Simulation summary

Within PET-MAD-S 1.6+D3(BJ) (machine-learned potential), OII-HfO2 (remark: without LO-TO splitting) is found to have a highest-frequency Γ mode without LO–TO splitting of 714 1/cm. In experiments on HfO2 (P21/c), the highest zone-centre phonon is 773 cm⁻¹ (Raman scattering).
HfTaNbMo3 (Cmm2) was studied in PET-MAD-S 1.6 (machine-learned potential) (remark: without LO-TO splitting), where its highest-frequency Γ mode without LO–TO splitting equals 187 1/cm.
Within r²SCAN, SrCa2Te3 (P-3m1) (remark: without LO-TO splitting) is found to have a highest-frequency Γ mode without LO–TO splitting of 217 1/cm.
Tl2ZrBr6 (C2/m) was studied in PET-MAD-S 1.6 (machine-learned potential) (remark: without LO-TO splitting), where its highest-frequency Γ mode without LO–TO splitting equals 221 1/cm.
stannite Cu2HgGeS4 (I-42m) (applied [001]–[110] shear of +2.25%) was studied in GGA-PBEsol (remark: without LO-TO splitting), where its highest-frequency Γ mode without LO–TO splitting equals 368 1/cm.
Within GGA-PBEsol, PbSb2O6-type CaSb2O6 ((0001) plane strained biaxially by -1.5%) (remark: without LO-TO splitting) is found to have a highest-frequency Γ mode without LO–TO splitting of 649 1/cm.
Within GGA-PBEsol, Ca2ZnNi2 (Immm) (remark: without LO-TO splitting) is found to have a highest-frequency Γ mode without LO–TO splitting of 222 1/cm.
Ba2Ag2S2Se (C2/m) (+3% biaxial strain in the (001) plane) was studied in r²SCAN (remark: without LO-TO splitting), where its highest-frequency Γ mode without LO–TO splitting equals 214 1/cm.
Within r2SCAN+D3(BJ), InGa3Te2S2 (P3m1) (at 6 GPa) (remark: without LO-TO splitting) is found to have a highest-frequency Γ mode without LO–TO splitting of 335 1/cm.
Within Stillinger-Weber (force field), Hg5S3Te2 (I-4m2) (remark: without LO-TO splitting) is found to have a highest-frequency Γ mode without LO–TO splitting of 340 1/cm.
Within HSE, Ga4P3As (R-3m) (on the lattice of In4P3As) (remark: without LO-TO splitting) is found to have a highest-frequency Γ mode without LO–TO splitting of 182 1/cm.
Mn2Co3Tl (Cmmm) (fixed Mn2Co3Al cell) was studied in PET-OMat-S (machine-learned potential) (remark: without LO-TO splitting), where its highest-frequency Γ mode without LO–TO splitting equals 365 1/cm.
Within r²SCAN, RuCoAl (Cmcm) (+1.6% biaxial strain in the (001) plane) (remark: without LO-TO splitting) is found to have a highest-frequency Γ mode without LO–TO splitting of 417 1/cm.
Within r²SCAN, Cs2ZnTiTe4 (I-42m) (remark: without LO-TO splitting) is found to have a highest-frequency Γ mode without LO–TO splitting of 269 1/cm.
Mn7S3Te4 (Imm2) was studied in GGA-PBEsol (remark: not the ground state; without LO-TO splitting), where its highest-frequency Γ mode without LO–TO splitting equals 305 1/cm.
PdS2Cl6 (P-1) was studied in HSE06+D3 (remark: without LO-TO splitting), where its highest-frequency Γ mode without LO–TO splitting equals 524 1/cm.
Within PET-OMat-S (machine-learned potential), ReMoB2 (Amm2) (fixed ReCrB2 cell) (remark: without LO-TO splitting) is found to have a highest-frequency Γ mode without LO–TO splitting of 769 1/cm.
Within GGA-PBEsol, MoNiAl2 (P4/mmm) (remark: doubtful: differences from other cells or methods may come from unequal k-meshes, smearings or other settings; without LO-TO splitting) is found to have a highest-frequency Γ mode without LO–TO splitting of 401 1/cm.
Si7C (Amm2) (applied [100]–[001] shear of +2.25%) was studied in MACE-MPA-0 (machine-learned potential) (remark: without LO-TO splitting), where its highest-frequency Γ mode without LO–TO splitting equals 508 1/cm.
Ba2ZnSeO6 (Fm-3m) ((001) plane strained biaxially by -1.2%) was studied in PET-MAD-S 1.6+D3(BJ) (machine-learned potential) (remark: without LO-TO splitting), where its highest-frequency Γ mode without LO–TO splitting equals 637 1/cm.
Within PET-OMat-S (machine-learned potential), YCuOS (P4/nmm) (P = 5 GPa) (remark: without LO-TO splitting) is found to have a highest-frequency Γ mode without LO–TO splitting of 554 1/cm.
Within GGA-PBEsol, Ta8Al (I4/mmm) ((001) plane strained biaxially by -0.5%) (remark: without LO-TO splitting) is found to have a highest-frequency Γ mode without LO–TO splitting of 306 1/cm.
PdPt (R-3m) was studied in PET-OMat-S (machine-learned potential) (remark: without LO-TO splitting), where its highest-frequency Γ mode without LO–TO splitting equals 203 1/cm.
Cu2CdSiSTe2Se (Cm) (applied [100]–[010] shear of +1.2%) was studied in PET-OMAD-S (machine-learned potential) (remark: without LO-TO splitting), where its highest-frequency Γ mode without LO–TO splitting equals 428 1/cm.
Within r²SCAN, Pb3Mg3Se5Te (P3m1) (remark: without LO-TO splitting) is found to have a highest-frequency Γ mode without LO–TO splitting of 292 1/cm.
Ti2PtN (R-3m) was studied in r²SCAN (remark: without LO-TO splitting), where its highest-frequency Γ mode without LO–TO splitting equals 600 1/cm.
Within GGA-PBEsol, Ga3AlBSb5 (Imm2) (remark: without LO-TO splitting) is found to have a highest-frequency Γ mode without LO–TO splitting of 472 1/cm.
Mg2SnSiN4 (I-42m) (-4.5% strain applied along the [100] axis) was studied in GGA-PBEsol (remark: without LO-TO splitting), where its highest-frequency Γ mode without LO–TO splitting equals 783 1/cm.
Within r²SCAN, Sr3Zn2P4 (C2/m) (remark: without LO-TO splitting) is found to have a highest-frequency Γ mode without LO–TO splitting of 418 1/cm.
Within r2SCAN+D3(BJ)-ATM, wurtzite GaP (P63mc) ((10-10) plane strained biaxially by -1.5%) (remark: without LO-TO splitting) is found to have a highest-frequency Γ mode without LO–TO splitting of 395 1/cm. Measurements on unstrained GaP (F-43m) find a highest zone-centre phonon of 364.8 cm⁻¹ (far-infrared ellipsometry).
Within r²SCAN, CoNiGe4 (R-3m) (P = 2.5 GPa) (remark: without LO-TO splitting) is found to have a highest-frequency Γ mode without LO–TO splitting of 256 1/cm.
Within GGA-PBEsol, MnCo5 (P-62m) (remark: doubtful; without LO-TO splitting) is found to have a highest-frequency Γ mode without LO–TO splitting of 323 1/cm.